DFT results

Formula & Symmetry & System & Theory & Remark & Net moment [μB/atom] & observed \\
\hline
Mn$_3$Si (trimanganese silicide) & Fm$\bar{3}$m, no. 225 & (110) slab, d$_{slab}$ = 6.0 Å & DFT-PBE & - & 1.1 & - \\
MgCdCu$_2$O$_4$ & Pm, no. 6 & - & DFT-r2SCAN & - & 0.2 & - \\
CoSO & P3m1 & sheet, 1 layer & PBE+D3(BJ) & - & 0.3 & - \\
Cs$_2$MoTlF$_6$ & Fm$\bar{3}$m, no. 225 & - & DFT (LDA) & - & 0.3 & - \\
Ni2AuAg & C2/m & (010) surface, 6.9 Å film & DFT (LDA) & - & 0.3 & - \\
CoPtNi & P2/m, no. 10 & (001) slab, d$_{slab}$ = 6.4 Å & DFT-PBE & - & 1.0 & - \\
CoPd & - & (11$\bar{2}$0)-cut slab, thickness: approx. 8 Å & AM05 & - & 1.1 & - \\
CoFe & - & (010)-cut slab, ~12 Å slab cut parallel to {110} of the cubic parent structure, with Mn occupying the outermost Fe sites & DFT (LDA) & - & 2.1 & - \\
MoCoB & P$\bar{6}$2m, no. 189 & - & TPSS & - & 0.1 & - \\
Ca$_2$Ti$_2$MnO$_8$ & C2/m, no. 12 & (110) slab, d$_{slab}$ = 15.6 Å & DFT-r2SCAN & - & 0.2 & - \\
CrSb (chromium monoantimonide) & - & (10$\bar{1}$0)-cut slab, about 10 Å thick, with germanium in place of the outermost antimony & DFT-PBEsol & - & 1.4 & - \\
GeCr$_2$SiTe$_6$ & R3, no. 146 & isolated sheet, 1-layer & rVV10 & - & 0.6 & - \\
Co$_3$Se$_4$ (tricobalt tetraselenide) & C2/m, no. 12 & (001) slab, d$_{slab}$ = 15.8 Å & DFT (LDA) & - & 0.0 & - \\
MoGeO4 & Cmmm & (010) surface, 10.1 Å film & DFT-PBE & not the ground state; doubtful & 0.3 & - \\
Ni & - & (111) film, about 10 Å thick, with Au for the outermost Ni & DFT-PBE & - & 0.4 & - \\
Fe$_3$NiB$_2$ & Fmm2, no. 42 & - & DFT-PBEsol & - & 1.0 & - \\
SnTaVS$_6$ & P312, no. 149 & isolated sheet, 2 ML & DFT-r2SCAN & - & 0.2 & - \\
Co$_3$FeNi$_2$P$_4$ & Pm, no. 6 & - & DFT-PBEsol & - & 0.1 & - \\
dhcp cobalt metal & - & (0001) slab, d$_{slab}$ = 14.1 Å & DFT-PBE & - & 1.6 & - \\
FePd$_3$ & Pmmm, no. 47 & - & DFT-PBE & - & 1.0 & FePd3 (Pm-3m): saturation moment per atom = 1.147 μB (experimental moment per unit cell) \\
D022 vanadium trialuminide & I4/mmm, no. 139 & (100) slab, d$_{slab}$ = 5.7 Å & DFT-PBEsol & - & 0.1 & - \\
L12 Fe$_3$Ni & - & (111) slab, d$_{slab}$ = 4.0 Å & DFT-PBEsol & - & 2.2 & - \\
MnFeSb & P$\bar{6}$2m, no. 189 & - & revTPSS & - & 1.6 & - \\
ZrCoH3 & Cmcm & (100) surface, 7.1 Å film & DFT-PBE & - & 0.2 & - \\